Calculations on In2Al5P7 (R3m) (lattice fixed to that of Ga2Al5P7) with r2SCAN yield a theoretical smallest direct gap of 2.446 eV. With PBEsol, we obtain for germanium selenide (P6_3/mmc) (under biaxial strain of -1.2% in the (10-10) plane) a cell volume per atom of 21.4 A^3/atom. Measurements on unstrained GeSe (Pnma) find a volume of 22.57 Å³/atom (diffraction). Calculations on BaSr2Mg3O6 (C2) (+1.5% shear strain between [100] and [010]) with vdW-DF2 yield an effective mass of electrons of 0.41 m₀. With PBEsol, we obtain for Mg4ZnHgAs4 (P3m1) (uniaxial strain ∥ [0001]: -1.5%) a cell volume per atom of 20.5 A^3/atom. With optB86b-vdW, we obtain for Ru8Ge (I4/mmm) an E_f of 0.06 eV/atom. With PBEsol, we obtain for PdNi7Si8 (Cm) (under biaxial strain of +1% in the (010) plane) a D(E) averaged from about 0.4 eV below to about 0.4 eV above E_F of 0.292 states/eV per atom, an E_strain of 1.267 meV atom⁻¹ and an average in-plane normal stress (+ tensile, − compressive) of 1.248 GPa. With MACE-MPA-0 (machine-learned potential), we obtain for Mn2CoAuSb2 (P-4m2) a cell volume per atom of 19.4 A^3/atom. With SevenNet-l3i5 (machine-learned potential), we obtain for TiW2AlC2 (P6_3/mmc) a cell volume per atom of 12.5 A^3/atom. Calculations on Cd2Mn2SSe3 (P1) with TPSS (remark: doubtful: it includes the strain energy of another functional's geometry) yield an E_f of -0.54 eV/atom. Calculations on cooperite (platinum(II) sulfide) (+1.5% biaxial strain parallel to (001), zero out-of-plane strain) with r2SCAN yield an E_strain of 6.800 meV atom⁻¹ and an average in-plane normal stress (+ tensile, − compressive) of 3.834 GPa. With GW (G0W0 from r2SCAN), we obtain for Ca3ZnTaNbO9 (P3m1) a theoretical E_g of 5.14 eV. Calculations on Sc3Cu4 (I4/mmm) (under biaxial strain of +0.8% in the (001) plane) with r2SCAN yield a strain perpendicular to the (001) plane of -0.940 %. With rev-vdW-DF2, we obtain for Zr2BAs (Cmcm) a D(E) averaged from about 0.2 eV below to about 0.2 eV above E_F of 0.398 states/eV per atom. Calculations on Ag2AsOF5 (Imm2) with r2SCAN yield a theoretical smallest direct gap of 1.783 eV. With r2SCAN, we obtain for ordered Ga0.5Al0.5As (Cm) a hole eff. mass (directional harmonic avg.) of 0.234 m₀. Calculations on MgLa2CrO6 (R-3) (under biaxial strain of +0.8% in the (0001) plane) with r2SCAN yield a strain perpendicular to the (0001) plane of -0.537 %. With PET-OMat-S (machine-learned potential), we obtain for In2NP (P3m1) (P3m1 atomic arrangement with 12% mixed pairs) a cell volume per atom of 20.9 A^3/atom. Calculations on zirconium disulfide (P6_3mc) (+1% biaxial strain parallel to (0001), zero out-of-plane strain) with LDA (remark: doubtful: differences from other cells or methods may come from unequal k-meshes, smearings or other settings) yield an effective mass of electrons of 0.76 m₀. With r2SCAN+rVV10, we obtain for ordered TiSe0.75Te1.25 (Cm) a theoretical E_g of 0.00 eV. With PBEsol, we obtain for Ti2Te3 (R-3) (under biaxial strain of -3% in the (10-10) plane) a D(E) averaged from about 0.2 eV below to about 0.2 eV above E_F of 0.638 states/eV per atom, an E_strain of 17.73 meV atom⁻¹ and an average in-plane normal stress (+ tensile, − compressive) of -4.175 GPa. With SevenNet-l3i5 (machine-learned potential), we obtain for NbWAl2Rh2 (Imm2) a bulk modulus B of 225 GPa. With PBEsol, we obtain for Sr2NiSi3 (P-62m) (lattice fixed to that of Ba2NiSi3) a D(E) averaged from about 0.4 eV below to about 0.4 eV above E_F of 0.353 states/eV per atom. With SevenNet-0+D3(BJ) (machine-learned potential), we obtain for Ga5AsSb4 (I-4) a polycrystalline shear modulus in the Voigt-Reuss-Hill approximation of 17.06 GPa, an isotropic Young's modulus in the Voigt–Reuss–Hill (VRH) scheme of 45.92 GPa, a stiffness matrix element C11 of 68.96 GPa, a stiffness matrix element C12 of 37.65 GPa, a stiffness matrix element C13 of 41.24 GPa and a stiffness matrix element C33 of 67.97 GPa. Calculations on Bi2Ge2O7 (Fd-3m) (lattice fixed to that of Bi2Sn2O7) with r2SCANh yield a theoretical E_g of 2.80 eV. Calculations on InGa5P2Sb4 (P3m1) (at 4 gigapascals) with MACE-MPA-0 (machine-learned potential) yield a cell volume per atom of 26.1 A^3/atom. With r2SCAN, we obtain for In2Ga3Al2P7 (R3m) (+1.5% [1-100] uniaxial strain, lateral dimensions fixed) a hole eff. mass (directional harmonic avg.) of 0.317 m₀, an E_strain of 2.211 meV atom⁻¹ and a σ_uniaxial (tensile > 0) of 2.214 GPa. With PET-OMat-S (machine-learned potential), we obtain for Pb2MgSbAs (Cmc2_1) an E_f of -0.14 eV/atom. Calculations on RbCrTeO6 (P312) with PBEsol yield an a-axis lattice constant of 5.122 Å, a c-axis lattice parameter of 6.231 Å, a crystal density of 4.235 g/cm3, a mean nearest-neighbour distance of 1.986 Å, a minimum first-shell coordination distance d_min of Te of 1.951 Å and a maximum distance from Te to its first-shell neighbors of 1.951 Å. Calculations on Co2VSi2 (I4/mmm) (on the lattice of Co2ZrSi2) with r2SCAN yield a bulk modulus B of 132 GPa. Calculations on Pd6Co (C2/m) with PBEsol yield a D(E) averaged from about 0.2 eV below to about 0.2 eV above E_F of 1.361 states/eV per atom, a degree of spin polarisation around E_F of -50.83 % and a largest local magnetic moment (spin contribution) of 2.189 Bohr magnetons. Calculations on δ-AuSn (uniaxial strain ∥ [0001]: -0.75%) with LAK yield a D(E) averaged from about 0.2 eV below to about 0.2 eV above E_F of 0.325 states/eV per atom, a Fermi velocity averaged over the Fermi surface of 12.05 10⁵ m/s, an E_strain of 0.293 meV atom⁻¹ and a σ_uniaxial (tensile > 0) of -0.657 GPa. Calculations on MnFe2Pt (I-4m2) (lattice fixed to that of MoFe2Pt) with PBEsol yield a D(E) averaged from about 0.2 eV below to about 0.2 eV above E_F of 1.814 states/eV per atom, a Fermi velocity averaged over the Fermi surface of 1.904 10⁵ m/s, a degree of spin polarisation around E_F of 13.76 %, a largest local magnetic moment (spin contribution) of 2.414 Bohr magnetons and an orbital magnetic moment μ_L of the most magnetic species of 0.091 Bohr magnetons.